Computed values

BeCd<sub>3</sub>S<sub>2</sub>Se<sub>2</sub> in R3m, #160, biaxially strained by -0.5% in the (10-10) plane; GW (G0W0@r2SCAN); theoretical smallest direct gap 1.957 eV
InGaS2 in Pmn21; r2SCAN0; theoretical smallest direct gap 3.677 eV
Cs₂MgPbTe₄ in I4̄2m, No. 121; GW (G0W0@HSE06); theoretical smallest direct gap 1.866 eV
Cs₂PtCl₆ in Fm3̄m; r²SCAN; theoretical smallest direct gap 2.271 eV [experimental value: optical gap 2.16 eV (powder)]
InAl<sub>3</sub>Ga<sub>3</sub>P<sub>4</sub>Sb<sub>3</sub> in Cm, #8, biaxially strained by -1.5% in the (001) plane; r²SCAN; theoretical smallest direct gap 0.607 eV
HfTiSn<sub>2</sub>C<sub>4</sub> in P3m1, #156, (11-20) biaxial strain, ε<sub>∥</sub> = -3%, ε<sub>⊥</sub> = 0; GGA-PBEsol; theoretical smallest direct gap 1.143 eV
AgBS<sub>2</sub> in C2/c, #15, (001) biaxial strain, ε<sub>∥</sub> = -3%, ε<sub>⊥</sub> = 0; r2SCAN+rVV10; theoretical smallest direct gap 2.045 eV
Ag2HgBr2I2 in P1, +0.75% biaxial strain in the (010) plane; GFN1-xTB (tight binding); theoretical smallest direct gap 3.145 eV
palladium dioxide (PdO<sub>2</sub>) in P6<sub>3</sub>mc, #186, biaxially strained by +0.5% in the (0001) plane; r2SCAN+D3(BJ); theoretical smallest direct gap 1.691 eV
wurtzite AlN in P63mc, -0.75% biaxial strain in the (11-20) plane; revTPSS; theoretical smallest direct gap 4.157 eV [experimental value: unstrained AlN (hexagonal, P63mc): band gap 6.28 eV (0 K)]
GaAl<sub>2</sub>PAs<sub>2</sub> in P3m1, #156, at a pressure of 2 GPa; HSE06; theoretical smallest direct gap 2.479 eV
Al<sub>2</sub>BP<sub>3</sub> in P3m1, #156, [0001] axis strained by +3%, remaining dimensions unchanged; WC; theoretical smallest direct gap 1.194 eV